Simulation summary

Compound	Space group	System	Theory	Remark	Volume [Å³ per atom]	lab value
InGa3N4	P-43m	-	SCAN+rVV10	-	12.3	-
SrZn2InSi	C2	-	r2SCAN meta-GGA	-	21.3	-
Cu₂InAlSe₂S₂	P1, no. 1	-	GGA-PBEsol	-	20.9	-
Ba₂In₂O₅	Ima2, no. 46	-1% equibiaxial strain in (001)	MS-B86bl	-	17.3	unstrained Ba2In2O5 (Ima2): volume 16.97 Å³/atom (diffraction)
HfPtAg₂	I4/mmm, no. 139	-	HSE06 hybrid DFT	-	17.4	-
Ta₃Mo₅	Im3̄m, no. 229	-	mBEEF	-	16.0	-
Mo₈NbW	P1̄, no. 2	-	HSE06 hybrid DFT	-	15.6	-
RbBiS₂	R3̄m, no. 166	-	rSCAN	-	28.8	-
Nb₃VS₁₀	Pm, no. 6	-	rVV10	-	23.1	-
Rb₂AuCl	Cmcm, no. 63	-	CAM-B3LYP	-	38.5	-
Y₃Cu₂PdIn₃	P6̄2m, no. 189	-	HISS	-	21.4	-
HfCuGa	P-6m2	-	GGA-PBEsol	-	15.8	-
Pb₃Se₄	C2/m, no. 12	-	r2SCAN meta-GGA	-	30.4	-
RbOsF₆	R3̄, no. 148	-	SevenNet-0 (machine-learned potential)	-	17.2	-
SrMn2Sb2	P-3m1	-2% biaxial strain in the (0001) plane	r2SCAN meta-GGA	not the ground state; doubtful: it relaxed to a cell whose proportions differ from the given one's by over 8%	28.3	-
monoclinic VBiO₄	C2/c, no. 15	-	SevenNet-l3i5 (machine-learned potential)	-	13.2	volume 12.93 Å³/atom (4 K, diffraction)
CsRbLi₂S₂	P4mm, no. 99	-	HSE06 hybrid DFT	-	25.1	-
RbP₃	I4/mcm, no. 140	-	r2SCAN meta-GGA	-	34.0	-
Pb₃ZnSn₂S₆	C2/m, no. 12	-	GGA-PBEsol	-	23.5	-
YPdCdGe₂	I4̄m2, no. 119	-	HSE06 hybrid DFT	-	19.4	-
MgCdSc₈Zr₂	I4/mmm, no. 139	-	HISS	-	24.2	-
monoclinic Ga₂O₃	-	at p = 5 GPa	r2SCAN meta-GGA	-	10.3	Ga2O3 (C2/m) at ambient pressure: volume 10.44 Å³/atom (273 K, diffraction)
Ag2CdSnTe4	I-42m	-	r2SCAN meta-GGA	-	34.0	-
Si₇C	I4̄2m, no. 121	at p = 2.5 GPa	PET-OMat-S (machine-learned potential)	-	17.0	-